First-principles data

Q: What does r2SCAN+U give for orthorhombic VTbO$_3$?
A: The E$_f$ is -3.3 eV per atom.

Q: What does DFT-r2SCAN give for ZnTi$_3$C$_2$ MAX phase?
A: The E$_f$ is -0.8 eV per atom.

Task: estimate the r2SCAN+rVV10 result for ordered AgTe$_{0.5}$S$_{0.5}$ in Cmc2$_1$.
Answer: average volume per atom 24 Å^3/atom

Task: estimate the DFT-HSE06 result for ordered Ba$_{0.75}$Sr$_{0.25}$O in Pm$\bar{3}$m.
Answer: computed E$_{gap}$ 3.5 eV

Task: estimate the DD-r2SCANH with spin-orbit coupling result for Be2GeSiP4 in I-4.
Answer: energy by which the lowest direct gap exceeds the band gap with the DD-r2SCANH functional 0.44 eV

Task: estimate the MPB, on r2SCAN with the gap of HSE06 result for the cadmium zinc sulfide Cd$_2$ZnS$_3$ in Imm2.
Answer: minimum waveguide pitch (two guides, λ = 1550 nm) 1865 nm

Q: What does DFT-r2SCAN give for the magnesium zirconium carbide MgZr$_4$C$_3$ in P6$_3$/mmc (nonmagnetic calculation)?
A: The computed E$_{gap}$ is 0.0 eV.

Task: estimate the DFT-HSE06 result for the rubidium telluride Rb$_2$Te$_3$ in Pnma.
Answer: average volume per atom 42 Å^3/atom
As measured, it has a volume of 40.83 Å³/atom (diffraction).

Task: estimate the HSE06+D3 result for chalcopyrite InGaP2 in I-42d.
Answer: average volume per atom 22 Å^3/atom

Task: estimate the AMSET without the carriers' screening of phonons (r2SCAN's bands fitted to HSE06's, with spin-orbit coupling) result for chalcopyrite GaCuS$_2$ (temperature: 600, bands: hse06, carriers: electrons, doping: 19).
Answer: electron mobility at 600 K (AMSET) 155 cm² V⁻¹ s⁻¹, electron mobility μ$_e$ at 600 K along the second-highest-mobility axis (AMSET) 152 cm² V⁻¹ s⁻¹, relative contribution of polar optical phonons to electron scattering in the pure crystal at 600 K 92 %, 1/τ$_{POP}$ (electrons, pure crystal, 600 K) 46.2 per ps, μ$_n$ from AMSET at 600 K and 10¹⁹ electrons/cm³ 101 cm² V⁻¹ s⁻¹ and n-type electrical conductivity from AMSET at a carrier density of 10¹⁹ cm⁻³ and T = 600 K 162 S/cm

Q: What does Boltzmann equation in r2SCAN+U give for rhombohedral FeCuO$_2$ (remark: without scattering by spins)?
A: The lattice thermal conductivity anisotropy κ$_{max}$/κ$_{min}$ at 300 K (r2SCAN+U, BTE) is 1.90, the lowest directional κ$_L$ at 300 K (r2SCAN+U, phonon BTE) is 17.14 W m-1 K-1 and the average lattice thermal conductivity at 300 K (r2SCAN+U) is 22.3 W m-1 K-1.
When it is measured, the thermal conductivity is 8.6 W/(m K) (301 K).

Q: What does DFT-r2SCAN give for Ni8GeSi7 in P-1?
A: The computed E$_{gap}$ is 0.0 eV.

Task: estimate the r2SCAN+D4 result for SiSb in C2/m.
Answer: vdW-corrected r2SCAN phonon thermal conductivity κ$_{ph}$ in the direction of best heat conduction at 300 K 25.0 W m-1 K-1

Task: estimate the DFT-r2SCAN result for the Y-Zr-Ir compound YZr$_3$Ir$_2$ in Fd$\bar{3}$m.
Answer: ω$_p$,mid/ω$_p$,max (principal values) 1, integrated solar absorptance A$_{sol}$ of an optically flat surface 41 %, light transmittance τ$_v$ of a layer of thickness 10 nm under daylight illumination 17 %, localized surface plasmon resonance quality factor −ε$_1$/ε$_2$ at 633 nm 0.00, optical reflectance for 633 nm light 57 % and reflectivity difference ΔR between polarisations at λ = 633 nm 0 points

Task: estimate the DFT-HSE06 result for the lanthanum tin selenide La$_2$SnSe in R$\bar{3}$m.
Answer: computed E$_{gap}$ 0.0 eV

Q: What does DFT-r2SCAN give for the (211) surface of HfNb2Mo in Fm-3m?
A: The surface energy σ is 2.4 J m-2.

Q: What does Boltzmann equation in PBEsol give for double perovskite barium manganese tungstate in Fm-3m, No. 225 (temperature: 300)?
A: The mean relative phonon linewidth at 300 K (BTE, PBEsol) is 4.95 % and the fraction of lattice thermal conductivity due to wave-like tunneling at 300 K from the Boltzmann transport equation with PBEsol is 18.49 %.

Q: What does DFT-r2SCAN give for the (100) facet of scandium iron silicide ScFe$_3$Si$_2$ in Pmmn?
A: The surface energy σ is 2.2 J m-2.

Task: estimate the DFT-r2SCAN result for the (111) facet of hafnium nitride Hf$_2$N in Pnnm.
Answer: vacuum work function 4.0 eV

Task: estimate the r2SCANh result for the barium indium antimonide BaIn$_2$Sb$_4$ in Pnma.
Answer: E$_g$ (r2SCANh) 0.72 eV
Measurements on it find a band gap of 0.1 eV (approximate).

Task: estimate the Ziman's formula (on r2SCAN's electron-phonon coupling, with PBEsol's spin-orbit correction) result for the Y-Pd-Sn compound YPdSn in Pnma.
Answer: r2SCAN phonon-limited temperature coefficient of resistivity α at 300 K with any correction for spin-orbit coupling 0.346 % per K

Task: estimate the r2SCAN+rVV10 result for the cesium dysprosium beryllium telluride CsDyBeTe$_3$ in Cmcm (remark: 4f moments left out).
Answer: net magnetic moment μ 0.0 μ_B/atom

Q: What does r2SCAN+U give for the copper magnesium vanadium oxide Cu$_4$Mg$_2$V$_6$O$_{21}$ in P1?
A: The crystal density is 3.56 g/cm³ and the formation energy with respect to competing phases is 5 meV per atom.

Q: What does DFT-r2SCAN give for the Ti-Os-Al compound Ti$_4$Os$_5$Al in P4/mmm?
A: The average volume per atom is 14 Å^3/atom.